{"compound": "HfZrTi2As2", "space_group": "Cmcm", "method": "GGA-PBEsol", "volume per atom [Å³/atom]": 17.0}
{"compound": "Ag₂Cs₂MgMnS₄", "space_group": "#21", "method": "GGA-PBEsol", "volume per atom [Å³/atom]": 25.7}
{"compound": "NbRu5CoAl5", "space_group": "I-4m2", "system": "at 3 GPa", "method": "GGA-PBEsol", "volume per atom [Å³/atom]": 13.1}
{"compound": "barium lead titanium oxide (Ba₂Pb₄TiO₈)", "space_group": "#139", "method": "WC", "volume per atom [Å³/atom]": 18.1}
{"compound": "ordered PbGe₀.₅Si₀.₅P₂", "space_group": "#82", "method": "PET-OMat-S (machine-learned potential)", "volume per atom [Å³/atom]": 24.1}
{"compound": "intermetallic Nb₂V₂PdIn", "space_group": "#35", "system": "[010] axis strained uniaxially by -2.4%", "method": "GGA-PBEsol", "volume per atom [Å³/atom]": 15.8}
{"compound": "intermetallic Au₂Ag₂Ga", "space_group": "#127", "method": "GGA-PBEsol", "volume per atom [Å³/atom]": 17.9}
{"compound": "CsRbPdSi2", "space_group": "P3m1", "method": "HSE", "volume per atom [Å³/atom]": 43.8}
{"compound": "palladium nickel silicide (Pd₂NiSi₄)", "space_group": "#12", "system": "[100] axis strained uniaxially by +0.8%", "method": "r²SCAN", "volume per atom [Å³/atom]": 14.8}
{"compound": "ordered In₀.₆Al₀.₄P", "space_group": "#12", "method": "PET-OMat-S (machine-learned potential)", "volume per atom [Å³/atom]": 19.1}
{"compound": "cadmium cobalt oxide (CdCoO₂)", "space_group": "#123", "method": "GGA-PBEsol", "volume per atom [Å³/atom]": 11.3}
{"compound": "scandium antimonide", "space_group": "#198", "method": "GGA-PBEsol", "volume per atom [Å³/atom]": 22.8, "measured": "ScSb (Fm-3m): volume = 24.87 Å³/atom (diffraction)"}
{"compound": "C₁₁H₆ClO₃P", "space_group": "#2", "system": "4.5 GPa", "method": "r2SCAN+D3(BJ)", "volume per atom [Å³/atom]": 9.2, "measured": "C11H6ClO3P (P-1) at ambient pressure: volume = 11.48 Å³/atom (143 K, diffraction)"}
{"compound": "PbSe", "space_group": "P63mc", "method": "rev-vdW-DF2", "volume per atom [Å³/atom]": 32.0, "measured": "PbSe (Fm-3m): volume = 28.67 Å³/atom (298 K, diffraction)"}
{"compound": "NbVCl6", "space_group": "Fm-3m", "method": "GGA-PBEsol", "volume per atom [Å³/atom]": 27.0}
{"compound": "O₆Pb₃Se", "space_group": "#148", "method": "SevenNet-l3i5 (machine-learned potential)", "volume per atom [Å³/atom]": 15.1}